LDA+U run on ZnCoBa2O2S2 (P3m1), +3.6% (0001) biaxial strain finished: largest spin moment on one atom = 2.615 μB
HSE06+D3 run on SeOCl2 (P21/m) finished: theoretical smallest direct gap = 4.718 eV, shear modulus (Hill average) = 3.79 GPa, Young's modulus (Hill average) = 9.30 GPa, Poisson's ratio (Hill average) = 0.226
MACE-MPA-0 (machine-learned potential) run on K2NiF4-type calcium orthogermanate (I4/mmm) finished: volume = 12.1 Å³/atom; vs expt.: Ca2GeO4 (Pnma): volume 14.46 Å³/atom (295 K, diffraction)
HSE06+D3 run on beta-GaSe (P63/mmc), +1% uniaxial strain along [0001] finished: theoretical band gap = 2.02 eV; vs expt.: unstrained GaSe (P63/mmc): band gap 2.0 eV
SCAN run on RhCo3Ru2 (Pmm2) finished: theoretical band gap = 0.00 eV
SCAN+rVV10 run on ZnPdY2O6 (R-3) finished: volume = 11.5 Å³/atom
r2SCAN+rVV10 run on tetragonal CHN (I4mm), at 1 GPa (remark: doubtful) finished: hole mass (harmonic mean over directions) = 2.245 m_e
HSE06 run on MgBa2SeO6 (Fm-3m), -2.4% (001) biaxial strain finished: reflectance at 589 nm = 10.96 %, refractive index at 589 nm = 1.990, extinction coefficient at 589 nm = 0.000, refractive index at 193 nm = 2.041, extinction coefficient at 193 nm = 0.142
r²SCAN run on CdHg7Te8 (R3m) finished: volume = 35.5 Å³/atom
r2SCAN+rVV10 run on Ni3Co3Ru2Ta2Ti2 (Cm) finished: density of states within about 0.4 eV of the Fermi level = 1.107 states/eV per atom
r²SCAN run on CaBa2Sb2 (P-3m1) finished: lowest optical phonon at the zone centre (negative if imaginary) = 57.40 cm⁻¹
rev-vdW-DF2 run on InPt2U (I4/mmm) finished: density of states within about 0.4 eV of the Fermi level = 1.537 states/eV per atom, largest spin moment on one atom = 1.531 μB
MS2 run on Li4SiGeS6 (P1) finished: mean electron effective mass = 1.28 m_e
LC-ωPBE run on HfZr2S5Te (P1), +2% biaxial strain in the (001) plane, other dimensions held finished: theoretical band gap = 6.21 eV
GLLB-SC run on CaGa4O7 (C2/c), +1.5% uniaxial strain along [010] finished: mean electron effective mass = 0.42 m_e
PBEsol run on SnCo3Fe2 (P-3m1) finished: net magnetic moment = 1.66 μB/atom